Calculated properties

Crystal  Space group  System  Theory  Remark  Result  experimental value
MgSiF₆  Fm-3m  -  DFT-r2SCAN  -  mass per unit volume 2.82 g/cm^3; formation energy ΔE_cp relative to the most competing phases 9 meV per atom; cohesive energy (E_coh) 5.06 eV atom⁻¹  -
CrPSe3  P21/m  -  r2SCAN+rVV10  -  magnetization M 0.60 μ_B/atom  -
In₂YbSe₄  Cccm  -  r2SCAN+rVV10  -  shear elastic modulus 18 GPa; elastic modulus (E) 48 GPa  -
Bi₂PdCs₂  Cmcm  -  DFT-r2SCAN  -  mass per unit volume 5.84 g/cm^3; formation energy ΔE_cp relative to the most competing phases 23 meV per atom; cohesive energy (E_coh) 2.49 eV atom⁻¹  -
BiCeNa₃O₅  C2/m  -  DFT-r2SCAN  -  atomic volume 14.6 Å3/atom  -
PtF₂  Immm  -  r2SCAN+rVV10  -  shear elastic modulus 34 GPa; elastic modulus (E) 90 GPa  -
Re₂Mn₂Sr₃O₁₂  P2₁  -  r2SCAN+U  -  atomic volume 13.3 Å3/atom  -
Ta₂LiNaO₆  Immm  -  DFT-r2SCAN  -  atomic volume 11.2 Å3/atom  -
La2MnGaO6  P21/c  -  r2SCAN+U+rVV10  -  formation energy per atom -3.05 eV atom⁻¹  -
Ru₂NbZr  Fm-3m  -  DFT-r2SCAN  -  mass per unit volume 9.72 g/cm^3; cohesive energy (E_coh) 6.63 eV atom⁻¹; D(E_F) 0.78 per eV per atom  -
CsK₂HoP₂O₈  P-3m1  -  DFT-r2SCAN  -  mass per unit volume 4.28 g/cm^3; formation energy ΔE_cp relative to the most competing phases -18 meV per atom  -
Zr₄Hf₅B₂C₈  R-3m  -  DFT-r2SCAN  -  atomic volume 12.3 Å3/atom  -
Ni₅P  P4/mcc  -  DFT-PBE  -  mass per unit volume 7.89 g/cm^3; formation energy ΔE_cp relative to the most competing phases 239 meV per atom; cohesive energy (E_coh) 4.60 eV atom⁻¹; D(E_F) 1.07 per eV per atom  -
CsFeTiO4  Pna21  -  r2SCAN+U  -  maximum local moment m_max 3.77 μ_B; saturation magnetization 0.00 T; energy of the lowest non-ferromagnetic order relative to the ferromagnetic state -10 meV per magnetic atom  -
Ga₅Ni₇Tb₆  Cm  -  DFT-PBE  -  atomic volume 18.0 Å3/atom  -
WReP  Pnma  -  DFT-r2SCAN  -  calculated bandgap 0.00 eV  -
Tm₃SiN  Cmcm  -  DFT-r2SCAN  4f moments left out  magnetization M 0.04 μ_B/atom  -
inverse perovskite InLa₃N  -  -  DFT-r2SCAN  -  atomic volume 27.2 Å3/atom  volume 26.96 Å³/atom (diffraction)
LaYIr4P4  P4mm  -  DFT-r2SCAN  -  calculated bandgap 0.00 eV  -
CsIO₃  R3m  -  r2SCAN with spin-orbit coupling  -  electronic band gap E_g at the r²SCAN+SOC level 3.31 eV  band gap 4.2 eV (powder)
FeCuLiF₆  P2  -  r2SCAN+U  -  mass per unit volume 4.16 g/cm^3; formation energy ΔE_cp relative to the most competing phases 11 meV per atom  -
SnHgK₂  Cmcm  -  DFT-HSE06  -  calculated bandgap 0.26 eV  -
TiNaNSe  Pmmn  -  DFT-r2SCAN  -  magnetization M 0.00 μ_B/atom  -
Lu3InO6  C2/m  -  DFT-HSE06  -  calculated bandgap 4.52 eV  -
TmOBr  P4/nmm  -  DFT-PBE  -  formation energy per atom -2.94 eV atom⁻¹  -
IrTeBr  P3m1  spin-paired calculation  DFT-PBE  -  calculated bandgap 1.49 eV  -
tetragonal Ti₂BiKO₆  P4mm  -  DFT-r2SCAN  -  mass per unit volume 6.15 g/cm^3; cohesive energy (E_coh) 5.57 eV atom⁻¹  K0.5Bi0.5TiO3 (alloy, tetragonal, P4mm): density 5.77 g/cm³ (ceramic, 298 K, X-ray density, powder XRD Rietveld)
TaKTe₃  P6₃/mmc  -  DFT-r2SCAN  -  mass per unit volume 5.77 g/cm^3; formation energy ΔE_cp relative to the most competing phases 37 meV per atom; cohesive energy (E_coh) 3.77 eV atom⁻¹; D(E_F) 0.34 per eV per atom  -
Sc₃B₅C  P-62m  -  DFT-r2SCAN  -  formation energy per atom -0.85 eV atom⁻¹  -
LuTlS₂  P6₃/mmc  -  r2SCAN+rVV10  -  atomic volume 24.6 Å3/atom  -
Cr₂FeN₄  Fd-3m  -  DFT-r2SCAN  -  atomic volume 9.8 Å3/atom  -
Nb₃CsSb₅  P6/mmm  -  DFT-PBE  -  formation energy per atom -0.30 eV atom⁻¹  -